Simulation summary

PBEsol predicts that FePt (space group R-3m) (alternating spin-up and spin-down (11-20) planes) has a net magnetization of 0.00 μB per atom. In experiments on FePt (P4/mmm), the saturation moment per atom is 1.7 μB (magnetization).

PBE gives Nb₄N₅ (space group I4/m) ((100) biaxial strain, ε = -1.5%) a c of 4.226 angstrom, a ρ_calc of 7.359 g/cm^3, a ⟨dNN⟩ of 2.095 angstrom, a distance from nitrogen to the closest atom in its first coordination shell of 2.065 angstrom, a maximum first-shell bond length around nitrogen of 2.228 angstrom and a lattice strain perpendicular to the (100) planes of 0.793 %. Experimentally, unstrained Nb4N5 (I4/m) has a = 6.873, c = 4.298 Å (diffraction).

PET-OMAD-S (machine-learned potential) gives Cd₃Zn₃STe₅ (space group Cm) a bulk modulus B0 of 46 GPa.

r2SCAN predicts that ordered PbHf₀.₅Zr₀.₅O₃ (space group P4/mmm) (remark: doubtful) has an average electron effective mass of 0.29 mₑ.

PBE+rVV10L gives a sheet of SbVSe4 (remark: not the ground state) a WF of 5.40 eV.

PBE+D3(BJ) gives InTe (space group P6₃/mmc) ((0001) biaxial strain, ε = -2.4%) a lattice strain perpendicular to the (0001) planes of 1.361 %.

optB88-vdW gives TaVS₅ (space group I4mm) a N(E) within ~0.2 eV of EF of 0.615 states/eV per atom.

PET-MAD-S 1.6 (machine-learned potential) gives ZrHfSiN (space group R3m) (remark: without LO-TO splitting) a highest Γ-point phonon frequency of 519 cm⁻¹.

PBE predicts that Ni₂H (space group R-3m) has an a-axis length of 2.562 angstrom, a c of 12.56 angstrom, a ρ_calc of 8.260 g/cm^3, a ⟨dNN⟩ of 1.831 angstrom, a distance from hydrogen to the closest atom in its first coordination shell of 1.831 angstrom and a maximum first-shell bond length around hydrogen of 1.831 angstrom.

PBE+U gives O'3-NaNiO2 (space group C2/m) a lowest zone-center optical phonon frequency (negative if imaginary) of 188.9 cm⁻¹.

rev-vdW-DF2 gives CdGePAs (space group R3m) a N(E) within ~0.2 eV of EF of 0.358 states/eV per atom and an average Fermi velocity of 3.837 10⁵ m/s.

rev-vdW-DF2 gives SnGeSSe (space group Pm) a volume per atom of 24.2 Å3/atom.

r2SCAN gives ordered Al₀.₂₅In₀.₇₅P (space group P-43m) (under uniaxial strain of +2% in the [110] direction) a volume per atom of 24.5 Å3/atom.

PBEsol gives BaLi₂S₂ (space group P-3m1) an E_f of -1.62 eV/atom.

PBE+D3(BJ) gives FeTaS₄ (space group P-6m2) ((0001) biaxial strain, ε = -1.5%) a spin polarization near EF of -14.98 % and an average of the two in-plane principal stresses (tension taken as positive) of -3.431 GPa.

r2SCAN gives ordered ZnS₀.₇₅Te₀.₂₅ (space group Cm) (-3% (001) biaxial strain, out-of-plane dimension fixed) a strain energy of 21.32 meV atom⁻¹ and an average of the two in-plane principal stresses (tension taken as positive) of -5.951 GPa.

PBE predicts that LaMnAl₂ (space group P4/mmm) has a N(E) within ~0.2 eV of EF of 0.879 states/eV per atom, an average Fermi velocity of 2.755 10⁵ m/s, a spin polarization near EF of -17.49 % and a maximum spin magnetic moment on a single atom of 1.369 μ_B.

r2SCAN predicts that Rb4Mn3O6 (space group P-1) has a maximum spin magnetic moment on a single atom of 3.530 μ_B.

LDA gives β-cristobalite SiO₂ (space group I-42d) ((001) biaxial strain, ε = +1%) a volume per atom of 15.0 Å3/atom. Measurements on unstrained SiO2 (P3221) find a volume of 12.55 Å³/atom (diffraction).

PBE predicts that YTiCo₁₁ (space group Imm2) has an E_f of -0.14 eV/atom.

rev-vdW-DF2 gives tetragonal YOCl (space group P4/nmm) an average electron effective mass of 0.54 mₑ.

PBEsol gives SiC7 (space group P-43m) (+1.6% biaxial strain in the (001) plane) (remark: without LO-TO splitting) a highest Γ-point phonon frequency of 1195 cm⁻¹.

PBE+D3(BJ) gives NiIrCl₆ (space group C2) a N(E) within ~0.2 eV of EF of 0.639 states/eV per atom, a spin polarization near EF of 82.27 % and a maximum spin magnetic moment on a single atom of 1.134 μ_B.

PET-OMat-S (machine-learned potential) gives LiPC2O6 (space group R32) (remark: without LO-TO splitting) a highest Γ-point phonon frequency of 1345 cm⁻¹.

PBE gives LaAlO₃ (space group Imma) (external pressure of 3 GPa) an average electron effective mass of 0.63 mₑ.

WC predicts that YScN₂ (space group P4/mmm) has a lowest zone-center optical phonon frequency (negative if imaginary) of -152.2 cm⁻¹.

PBEsol gives CdZn₂OTe₂ (space group Cm) a volume per atom of 22.8 Å3/atom.

PBEsol gives Si (space group C2/m) (under uniaxial strain of +3.6% in the [100] direction) a maximum first-shell bond length around silicon of 2.441 angstrom and a mean transverse strain ε_trans of -0.761 %.

HSE06@PBE predicts that cubic perovskite BaZrO₃ (under uniaxial strain of +0.75% in the [001] direction) has a computed minimum direct band gap of 5.242 eV. In experiments on unstrained BaZrO3 (cubic perovskite, Pm-3m), the smallest direct gap is 4.89 eV (UV-visible transmittance).

LDA gives VPt₃ (space group Pm-3m) a bulk modulus B0 of 294 GPa.

PBEsol gives a freestanding sheet of TeMoO₆ (remark: doubtful) a WF of 8.30 eV.

r2SCAN gives Zr4S5Se3 (space group Pm) (remark: doubtful: it includes the strain energy of another functional's geometry) an E_f of -1.71 eV/atom.